First-principles data

Formula, Space group, System, Theory, Remark, Result, measured
1T-GeI2, -, "2D sheet, 2 monolayers", DFT-PBE, -, EA 3.74 eV, -
zinc-blende FeN, -, "(110)-oriented surface, 10.3 Å thin film", RPBE, doubtful, DOS within ~0.2 eV of EF 0.710 states/eV per atom, -
SiGe, P3m1, "neutral Ge-on-Si antisite (site 2 of 4), 32-atom cell, Ge-rich", DFT-PBEsol, -, defect formation enthalpy ΔHf 0.08 eV, -
SnGeH, -, 2D sheet, PBE+SOC, -, EA 3.80 eV, -
ZrPI, "P3m1, trigonal", -, PBE+D3(BJ), -, lattice parameter a 3.825 Å; unit cell dimension c 6.229 Å; volumetric mass density 5.241 g cm⁻³; average distance from each atom to its closest neighbor 2.693 Å; mean Zr–neighbor distance (3 nearest neighbors) 2.531 Å, -
ordered Cd0.6Hg0.4S, "R3m, rhombohedral", -, DFT-r2SCAN, -, lattice parameter a 4.174 Å; unit cell dimension c 50.99 Å, -
η-AuSn4, "Ccce, orthorhombic", "(001)-oriented surface, 6.6 Å thin film", DFT-PBE, -, average distance from each atom to its closest neighbor 2.742 Å; vertical distance between the film's topmost and bottommost nuclei 4.800 Å; shortest interatomic distance 2.725 Å, -
alpha-Ga4GeO8, -, "Al atom occupying a Ga lattice site (6-fold site), substitution level 1/8", r2SCAN0, -, theoretical widest DOS gap near the Fermi level EF 5.550 eV; theoretical highest occupied to lowest unoccupied eigenvalue gap 5.550 eV, -
fcc Rh, -, "(111)-oriented surface, 19.7 Å thin film", DFT-PBE, -, γ_surf 2.04 J/m², -
L12 NbZn3, "Pm-3m, cubic", "(111)-oriented surface, 9.1 Å thin film", DFT-PBE, -, vacuum work function 4.18 eV, -
ordered In0.5Al0.5Sb, "P3m1, trigonal", "neutral antisite In on the Al sublattice, supercell size: 36 atoms, reference: pure elements", PET-OMat-S (machine-learned potential), -, defect formation enthalpy ΔHf 0.00 eV, -
Au, "Fm-3m, cubic", -, PBE+D4, -, DOS within ~0.2 eV of EF 0.284 states/eV per atom; Fermi-surface average of vF 13.45 10⁵ m/s, -
ordered In0.75Ga0.25Te0.25Se0.75, "P3m1, trigonal", "Ge atom occupying an In lattice site (next to 1 In and 3 Te), substitution level 1/12", PBE+D3(BJ), -, lattice parameter a 4.033 Å; mean dopant–neighbour distance over the 4 closest atoms 2.719 Å; relative change in volume per atom -0.677 %, -
WO3, "Pm-3m, cubic", "N atom occupying an O lattice site, substitution level 1/24", DFT-PBE, -, net μ_spin per cell 1 Bohr magnetons; maximum local spin moment 0.498 Bohr magnetons, -
3R-MoSe2, -, "2D sheet, 4 monolayers", rVV10, -, average distance from each atom to its closest neighbor 2.569 Å; vertical distance between the top and bottom atoms 23.07 Å; average layer-to-layer distance 6.567 Å, -
MnP-type PtGe, -, "(010)-oriented surface, 3.7 Å thin film", DFT-PBE, -, γ_surf 0.68 J/m², -
zinc-blende GaP, F-43m, -, PET-OMat-S+D3(BJ) (machine-learned potential), -, V/N 20.2 Å^3/atom, volume 20.24 Å³/atom (diffraction)
3C-SiC, -, -, vdW-DF-cx, -, bulk elastic modulus 217 GPa, "bulk modulus 227 GPa (3C, Raman)"
YRu2Si2, I4/mmm, "Zr substituting for Y, 1 in 5", DFT-PBEsol, -, energy of substitution 0.64 eV, -
KFeCl4, "P21/c, monoclinic", -, PBE0, -, theoretical widest DOS gap near the Fermi level EF 4.366 eV; theoretical highest occupied to lowest unoccupied eigenvalue gap 4.366 eV; maximum local spin moment 4.017 Bohr magnetons, -
RbGaF4, -, "slab model of the (100) surface, about 7 Å thick, orientation given in the ordered crystal's axes, with hydrogen in place of the outermost fluorine", DFT (LDA), doubtful, vertical distance between the top and bottom atoms 7.056 Å; nearest-neighbor distance between a substituted site and the rest of the film 1.526 Å, -
AgPt3Au2, "C2, monoclinic", "(100)-oriented surface, 7.0 Å thin film", DFT-r2SCAN, -, γ_surf 1.23 J/m², -
BaTl2, P63/mmc, "(10-10) surface, 13.6 Å film", DFT (LDA), -, DOS within ~0.2 eV of EF 0.841 states/eV per atom, -
Mg3Sn, -, "slab model of the (0001) surface, ≈10-Å-thick layer", DFT (LDA), -, DOS within ~0.2 eV of EF 0.358 states/eV per atom, -